Calculated properties

With r²SCAN+rVV10, we obtain for the (100) surface of LaCoNiP2 in I-4m2 (5.7 Å film) (remark: doubtful) a total magnetic moment per atom of 0.03 Bohr magnetons per atom.
With mBEEF, we obtain for neodymium oxybromide in P4/nmm a total magnetic moment per atom of 1.00 Bohr magnetons per atom.
With DFT-PBEsol, we obtain for Cu₂NiRh(112̄0) surface in R3̄m (3.9 Å thin film) a total magnetic moment per atom of 0.25 Bohr magnetons per atom.
With DFT-HSE06, we obtain for a (101̄0) thin film of Mn₂Ge (roughly 14 Å in thickness, outermost Mn sites occupied by Fe) a total magnetic moment per atom of 2.24 Bohr magnetons per atom.
Calculations on a (101̄0) thin film of InRh₂Ba (~12 Å thick, indexed on the ordered crystal's axes, outermost Rh replaced by Co) with DFT (LDA) yield a total magnetic moment per atom of 0.22 Bohr magnetons per atom.
With DFT-r2SCAN, we obtain for La2CoMnO6 in P21/c a total magnetic moment per atom of 0.60 Bohr magnetons per atom. Experimentally, La2CoMnO6 (P21/c) has a saturation moment per atom of 0.568 μB (powder, 5 K, vibrating-sample magnetometry at 5 T).
Calculations on ErAgTe2 in P-421m with DFT-r2SCAN yield a total magnetic moment per atom of 0.75 Bohr magnetons per atom.
With DFT-PBEsol, we obtain for Pt₂Co₃Fe₅(1 1 0) surface in P4/mmm (7.7 Å thin film) a total magnetic moment per atom of 2.00 Bohr magnetons per atom.
Calculations on a (001) film of BaY3Ru (about 13 Å thick (on the ordered crystal's own axes), with La for the outermost Ba) with vdW-DF-cx (remark: doubtful: the run may have ended in a false, metastable or unconverged electronic or spin state) yield a total magnetic moment per atom of 0.00 Bohr magnetons per atom.
With DFT-r2SCAN, we obtain for Ag₂Gd(1 1 0) surface in I4/mmm (13.0 Å thin film) a total magnetic moment per atom of 2.50 Bohr magnetons per atom.
With DFT-HSE06, we obtain for Fe₉Se₇S in F4̄3m (remark: doubtful) a total magnetic moment per atom of 1.42 Bohr magnetons per atom.
Calculations on MnBa₂Si₃ in Fmmm with DFT-r2SCAN yield a total magnetic moment per atom of 0.70 Bohr magnetons per atom.
Calculations on a (110) thin film of Ni₄Pd (around 8 Å thick, {210} surface in the parent cubic setting, substitutional Co on the outermost Ni sites) with DFT-HSE06 yield a total magnetic moment per atom of 1.04 Bohr magnetons per atom.
Calculations on FeAgAsO₄ in I4̄ with DFT (LDA) yield a total magnetic moment per atom of 0.57 Bohr magnetons per atom.
With DFT-PBEsol, we obtain for VCuK₂S₄(1 0 0) surface in Fddd (4.0 Å thin film) a total magnetic moment per atom of 0.25 Bohr magnetons per atom.
With DFT-PBEsol, we obtain for a (110) film of OsAl (about 11 Å thick, with Fe for the outermost Os) a total magnetic moment per atom of 0.46 Bohr magnetons per atom.
With r²SCAN+D3(BJ), we obtain for AlCu₃Nb₂ in P6₃/mmc a total magnetic moment per atom of 0.28 Bohr magnetons per atom.
With DFT-r2SCAN, we obtain for GaNi₂Fe₄Mn in Amm2 a total magnetic moment per atom of 1.98 Bohr magnetons per atom.
With r²SCAN+rVV10, we obtain for a sheet of NiPSe3 in C2/m (2 layers) (remark: not the ground state) a total magnetic moment per atom of 0.40 Bohr magnetons per atom.
Calculations on molybdenum tetrabromide in C2/m with HSE12s yield a total magnetic moment per atom of 0.20 Bohr magnetons per atom.
Calculations on PdEuGe₃ in I4mm with HISS yield a total magnetic moment per atom of 1.39 Bohr magnetons per atom.
With DFT-PBEsol, we obtain for ZnCo₂Ge(1 1 0) surface in P4/mmm (4.0 Å thin film) a total magnetic moment per atom of 0.38 Bohr magnetons per atom.
Calculations on U₂O₂Te(1 0 1) surface in I4/mmm (3.7 Å thin film) with DFT-PBEsol yield a total magnetic moment per atom of 1.20 Bohr magnetons per atom.
With PBEsol+SOC, we obtain for neodymium dioxide in C2/m a total magnetic moment per atom of 0.98 Bohr magnetons per atom.
Calculations on RhMnCl₆ in C2 with DFT (LDA) yield a total magnetic moment per atom of 0.50 Bohr magnetons per atom.
With HISS, we obtain for Ni₄Pt₂Co(1 1 0) surface in C2/m (10.0 Å thin film) a total magnetic moment per atom of 0.93 Bohr magnetons per atom.
With MVS, we obtain for a (001) thin film of Ni₄Pt₅ (~8 Å thick ({210} of the parent cubic lattice)) a total magnetic moment per atom of 0.64 Bohr magnetons per atom.
Calculations on FeTiTa in Imma with AM05 yield a total magnetic moment per atom of 0.26 Bohr magnetons per atom.
Calculations on Al₄NiCo₂Rh(101̄0) surface in R3̄m (4.7 Å thin film) with DFT-HSE06 yield a total magnetic moment per atom of 0.40 Bohr magnetons per atom.
With DFT-HSE06, we obtain for Cu₂PtMn(1 0 0) surface in I4/mmm (7.4 Å thin film) a total magnetic moment per atom of 1.18 Bohr magnetons per atom.
With DFT-PBEsol, we obtain for Rh₃Ir₄Fe(0 1 0) surface in C2/m (5.4 Å thin film) a total magnetic moment per atom of 0.34 Bohr magnetons per atom.
With DFT-HSE06, we obtain for Ni₄Rh₅(1 0 1) surface in I4/mmm (9.9 Å thin film) a total magnetic moment per atom of 1.13 Bohr magnetons per atom.